DFT results

Formula; Space group; System; Method; Remark; Result; expt.
Sr2CrO3H; Immm; -; r²SCAN; not the ground state; K0 119 GPa; -
Ta3MoN2; P3m1; -; optB88-vdW; -; density of states within about 0.2 eV of the Fermi energy 0.525 states/eV per atom; -
Nb8Ru; I4/mmm; under uniaxial strain of +1% in the [100] direction, other dimensions fixed; r²SCAN; -; "density of states within about 0.2 eV of the Fermi energy 0.987 states/eV per atom; ΔE vs. the undeformed cell 1.226 meV per atom; σ (uniaxial, tension positive) 2.714 GPa"; -
Nb3Cr; P4/mmm; -; optB88-vdW; -; "density of states within about 0.2 eV of the Fermi energy 1.119 states/eV per atom; ⟨vF⟩ 4.679 10⁵ m/s"; -
Zr2PdSi2; Immm; uniaxial strain ε = +1% along [010]; r²SCAN; -; "longest center-to-vertex distance in the Pd coordination polyhedron 2.444 Å; avg. transverse strain εT -0.273 %"; -
W2Mo2SeTe7; Cm; -; SOGGA; doubtful: it includes the strain energy of another functional's geometry; ΔEf -0.24 eV/atom; -
C7H6N4Te; P-1; -; rVV10; doubtful; directionally averaged hole effective mass (harmonic mean) 2.696 m0; -
MgSc2Fe; P4/mmm; (001) biaxial strain, ε = -1%; AM05; -; mean atomic volume 18.8 Å^3/atom; -
Hf3Fe4Al; R-3m; -; rVV10; -; density of states within about 0.2 eV of the Fermi energy 0.956 states/eV per atom; -
Sc2S3; Fddd; pressure: 1 GPa; HSE; -; "calculated Eg^dir 1.974 eV; directionally averaged hole effective mass (harmonic mean) 0.450 m0"; Sc2S3 (Fddd): optical gap = 2.53 eV (at an unstated temperature, by diffuse reflectance, on a powder)
CrB2; Cmmm; ↑↓↑↓ spin order; GGA-PBEsol; -; mean atomic volume 7.5 Å^3/atom; CrB2 (P6/mmm): volume = 7.82 Å³/atom (diffraction)
Zr4MnCu; P4/mmm; -; DFT-LDA; -; calculated Eg 0.00 eV; -
Mo2CoPtAl8; R3; -; GGA-PBEsol; -; mean atomic volume 14.6 Å^3/atom; -
Ta2Nb4As3Bi3; Cm; +1.5% biaxial strain in the (100) plane; PET-OMat-S (machine-learned potential); -; mean atomic volume 20.9 Å^3/atom; -
Ag7Al; Pmmm; -; GFN1-xTB (tight binding); doubtful: it relaxed to a cell whose proportions differ from the given one's by over 8%; "Hill shear modulus 21.02 GPa; VRH Young's modulus 58.98 GPa; Poisson's ratio (Hill) 0.403; vL (polycrystal) 3.842 km/s; shear sound speed (polycrystalline) 1.547 km/s; θD from elastic constants 197.3 K"; -
Au6In5; C2/m; uniaxial strain ε = -3% along [100]; BLYP; -; density of states within about 0.4 eV of the Fermi energy 0.333 states/eV per atom; -
Y2Ni2CGe2; C2/m; -; vdW-DF2; -; calculated Eg 0.00 eV; -
Ag2PdAu9; C2/m; -; HSE; -; calculated Eg 0.00 eV; -
Au4Ga4Se7Te; P3m1; -; PET-MAD-S 1.6 (machine-learned potential); doubtful: it includes the strain energy of another functional's geometry; ΔEf -0.14 eV/atom; -
AlMo; C2/m; -; PET-OMAD-S (machine-learned potential); -; K0 171 GPa; -
Ni3Sb2; Ibam; -; BEEF-vdW; doubtful: it includes the strain energy of another functional's geometry; ΔEf -0.14 eV/atom; -
beta-PbO; Pbcm; +1.2% biaxial strain in the (100) plane; r²SCAN+rVV10; -; "ΔE vs. the undeformed cell 1.445 meV per atom; average in-plane stress (σxx + σyy)/2 (tensile > 0) 1.200 GPa"; -
ZrNbSe4; P2/m; -; vdW-DF; -; density of states within about 0.2 eV of the Fermi energy 0.468 states/eV per atom; -
AsSeBr; P3m1; -; PET-OMat-S+D3(BJ) (machine-learned potential); -; ΔEf -0.40 eV/atom; -